First-principles data

r2SCAN+U run on LTO La2NiO4 finished: largest atomic moment = 1.61 μB, magnetisation = 0.00 T, lead of parallel spins over the best other order = -120 meV per magnetic atom [measured: ordered moment 1.7 μB (for Ni, roughly, by neutron diffraction)]
DFT (r2SCAN) run on Zr3Al [No. 223] (remark: the magnetic order is undecided) finished: largest atomic moment = 0.06 μB, magnetisation = 0.05 T, size of the spin polarisation at Fermi level = 36 %, lead of parallel spins over the best other order = 2.5 meV per magnetic atom
r2SCAN+U run on BeNiAl4O8 [No. 166] finished: largest atomic moment = 1.71 μB, magnetisation = 0.00 T, lead of parallel spins over the best other order = -5 meV per magnetic atom
DFT (r2SCAN) run on Mn2Co2NiRhSn2 [No. 115] finished: largest atomic moment = 3.73 μB, magnetisation = 1.14 T, size of the spin polarisation at Fermi level = 74 %, lead of parallel spins over the best other order = 128 meV per magnetic atom
r2SCAN+rVV10 run on Ca4Mg2OsO4 [No. 139] (remark: the magnetic order is undecided) finished: largest atomic moment = 0.47 μB, magnetisation = 0.02 T, size of the spin polarisation at Fermi level = 12 %, lead of parallel spins over the best other order = 0.0 meV per magnetic atom
revTPSS run on MnFeB [No. 69] finished: largest atomic moment = 1.87 μB, magnetisation = 1.32 T, size of the spin polarisation at Fermi level = 22 %, lead of parallel spins over the best other order = 11 meV per magnetic atom
DFT (r2SCAN) run on LaNiO3 [P21/c] (remark: the magnetic order is undecided) finished: largest atomic moment = 0.83 μB, magnetisation = 0.00 T, lead of parallel spins over the best other order = -1 meV per magnetic atom
r2SCAN+rVV10 run on Gd3Ir2Te [Pmn21] (remark: the magnetic order is undecided) finished: largest atomic moment = 7.06 μB, magnetisation = 1.72 T, size of the spin polarisation at Fermi level = 14 %, lead of parallel spins over the best other order = -0.3 meV per magnetic atom
r2SCANh run on YV3O6 [No. 12] finished: largest atomic moment = 1.47 μB, magnetisation = 0.00 T, lead of parallel spins over the best other order = -73 meV per magnetic atom
DFT (r2SCAN) run on Sc3Co [No. 62] (remark: the magnetic order is undecided) finished: largest atomic moment = 0.24 μB, magnetisation = 0.00 T, size of the spin polarisation at Fermi level = 0.00 %, lead of parallel spins over the best other order = -1 meV per magnetic atom
DFT (r2SCAN) run on Cr7Se12 [C2/m] (remark: the magnetic order is undecided) finished: largest atomic moment = 2.90 μB, magnetisation = 0.40 T, size of the spin polarisation at Fermi level = 68 %, lead of parallel spins over the best other order = -3 meV per magnetic atom
DFT (r2SCAN) run on Ca7MgMn15BeP16 [No. 1] finished: largest atomic moment = 3.87 μB, magnetisation = 0.08 T, lead of parallel spins over the best other order = -407 meV per magnetic atom